formula	symmetry	case	theory	remark	result	experiment
GaAlN2	P3m1	at 12 GPa	PBE+D3(BJ)	-	calculated lowest direct band-gap energy E_dir 3.331 eV	-
tetragonal BrCsF	I4/mmm, tetragonal	-	DFT-LDA	-	lowest zone-centre optic mode frequency (negative when imaginary) 33.28 cm⁻¹	-
monoclinic hafnium titanate	Pc, monoclinic	-	MACE-MPA-0 (machine-learned potential)	-	volume per atom 11.1 Å³/atom	-
tetragonal cobalt nickel silicide (CoNi2Si6)	I4/mmm, tetragonal	applied [001]–[100] shear of +4.5%	DFT (PBE)	-	electronic DOS in a window of about ±0.2 eV centered on the Fermi energy 0.178 states/eV per atom; strain energy E_s 8.229 meV/atom; τ 4.503 GPa	-
orthorhombic I2K2P2Zn3	Ima2, orthorhombic	in the K2Zn3P2Br2 lattice	DFT (PBE)	-	avg. NN distance r_NN 2.679 angstrom; I-site bond distance averaged over the first neighbor shell 2.991 angstrom	-
monoclinic gallium aluminum oxide (Ga3AlO6)	Cm, monoclinic	[001] axis strained uniaxially by +2%	DFT (PBEsol)	-	strain energy E_s 2.813 meV/atom; uniaxial stress (tension positive) 4.515 GPa	-
cubic perovskite barium zirconium oxide	-	[110] axis strained uniaxially by -1.6%	DFT (PBEsol)	-	strain energy E_s 2.937 meV/atom; uniaxial stress (tension positive) -3.848 GPa	-
TiWS3Se	P3m1	-	GFN1-xTB (tight binding)	doubtful: it relaxed to a cell whose proportions differ from the given one's by over 8%	electronic DOS in a window of about ±0.4 eV centered on the Fermi energy 0.457 states/eV per atom	-
MnS	P63/mmc	at 2 GPa	DFT (PBE)	-	electronic DOS in a window of about ±0.2 eV centered on the Fermi energy 0.596 states/eV per atom; spin polarization near the Fermi level -16.28 %; maximum spin magnetic moment on a single atom 1.949 μB	MnS (α, Fm-3m) at ambient pressure: ordered moment 5 μB (for Mn, low temperature, neutron diffraction)
PbSb2O6-type nickel(II) antimonate	-	-	r2SCAN+rVV10	-	volume per atom 11.3 Å³/atom	-
marcasite ferrous disulfide	-	[001] axis strained uniaxially by -1.6%	DFT (PBE)	-	volume per atom 13.5 Å³/atom	unstrained FeS2 (Pnnm): volume 13.61 Å³/atom (diffraction)
orthorhombic Mg3S3Se4Zn4	Imm2, orthorhombic	ε_biax = -4.5% in the (001) plane	vdW-DF-cx	-	hole effective mass (harmonic mean over directions) 0.428 m_0; strain energy E_s 20.68 meV/atom; average in-plane normal stress (+ tensile, − compressive) -3.267 GPa	-
C15 ZrMn2	Fd-3m	-	r2SCAN meta-GGA	-	total magnetic moment per atom 0.88 Bohr magnetons per atom	-
Pb2ZrSnO6	Amm2	-1.5% biaxial strain in the (100) plane	DFT (PBEsol)	-	conduction-band effective mass 0.31 m_0	-
trigonal intermetallic CoFe	P3m1, trigonal	-	DFT (PBEsol)	-	enthalpy of formation 0.08 eV atom⁻¹	-
rhombohedral bismuth iron aluminum oxide (Bi2FeAlO6)	R3, rhombohedral	ε_biax = -1% in the (0001) plane	PBE+U	not the ground state	maximum spin magnetic moment on a single atom 4.115 μB	-
AlB3N4	Imm2	at 1.5 GPa	rev-vdW-DF2	doubtful	hole effective mass (harmonic mean over directions) 1.073 m_0	-
trigonal SSe2V2	P-3m1, trigonal	at 4 GPa	PBE+D3(BJ)	-	electronic DOS in a window of about ±0.2 eV centered on the Fermi energy 0.698 states/eV per atom; maximum spin magnetic moment on a single atom 0.000 μB	-
Al2HgSn	Cm	-	DFT (PBEsol)	-	ρ_calc 7.410 g/cm^3; avg. NN distance r_NN 2.814 angstrom; cell parameter a 5.607 angstrom; unit-cell edge length b 3.137 angstrom; c 9.510 angstrom; conventional unit cell angle β 90.64 deg	-
vanadium(IV) telluride	-	sheet	r2SCAN meta-GGA	-	electron affinity χ 4.88 eV	-
orthorhombic indium gallium antimonide (In2GaSb3)	C222_1, orthorhombic	-	MACE-MPA-0 (machine-learned potential)	-	Hill-averaged shear modulus G_H 20.27 GPa; Young's modulus (Voigt–Reuss–Hill average) 52.62 GPa; ω_max(Γ) of the simulation cell 194.5 cm⁻¹; energy difference ΔE with respect to the I-4m2 ordered configuration -5.888 meV/atom	-
macedonite (lead(II) titanate)	-	-	GW (G0W0@LDA)	-	calculated band gap E_g 3.20 eV	-
cubic lanthanum platinum arsenide (La3Pt3As4)	I-43d, cubic	-	DFT (PBEsol)	-	volume per atom 21.8 Å³/atom	-
Ta2NbN3	P-62m	-	PET-MAD-S 1.6 (machine-learned potential)	-	volume per atom 11.4 Å³/atom	-